First-principles data

Mo-Ru-Al compound Mo2RuAl (P4mm) | r2SCAN+D3(BJ)-ATM | ΔH_f: -0.2 eV atom⁻¹
YSc3C2Te2 (P3m1) | HSE06 hybrid DFT (remark: doubtful: it includes the strain energy of another functional's geometry) | ΔH_f: -1.0 eV atom⁻¹
Sn4CGe3 (P-4m2) | DFT (PBEsol) | ΔH_f: 0.4 eV atom⁻¹
RuAsP (Pmn21) | PET-OMat-S+D3(BJ) (machine-learned potential) | ΔH_f: -0.5 eV atom⁻¹
hafnium zirconium carbide (Hf3ZrC4) (Pm-3m) | DFT-LDA (remark: doubtful: it includes the strain energy of another functional's geometry) | ΔH_f: -1.0 eV atom⁻¹
Rh-Pt-In compound Rh2PtIn (P4/mmm) | PET-OMat-S (machine-learned potential) | ΔH_f: -0.2 eV atom⁻¹
tantalum tungsten nitride (Ta5WN6) (P-6) | r2SCAN+SOC | ΔH_f: -1.1 eV atom⁻¹
CsCdYF6 (P312) | DFT (PBEsol) | ΔH_f: -3.2 eV atom⁻¹
Cu2HgSiSe2Te2 (Fmm2) | WC (remark: doubtful: it includes the strain energy of another functional's geometry) | ΔH_f: -0.2 eV atom⁻¹
Ga4N3P (Pm) | DFT-LDA (remark: doubtful: it includes the strain energy of another functional's geometry) | ΔH_f: -0.6 eV atom⁻¹
Cs3WO3F3 (R3) | HSE06 hybrid DFT | ΔH_f: -2.6 eV atom⁻¹
scandium gallium tungsten oxide (ScGaWO6) (P-31c) | r2SCAN+D3(BJ)-ATM | ΔH_f: -2.6 eV atom⁻¹
ZrAuGa (P63/mmc) | DFT-LDA | ΔH_f: -0.7 eV atom⁻¹
scheelite-type SrWO4 | DFT (PBEsol) | ΔH_f: -2.7 eV atom⁻¹ [experiment: formation enthalpy = -1639 kJ/mol (298 K, Barin's thermochemical tables)]
Sb2SSeTe (P2_1/m) | rVV10 | ΔH_f: -0.2 eV atom⁻¹
gallium aluminum nitride (Ga3Al4N7) (R3m) | PET-MAD-S 1.6+D3(BJ) (machine-learned potential) | ΔH_f: -1.3 eV atom⁻¹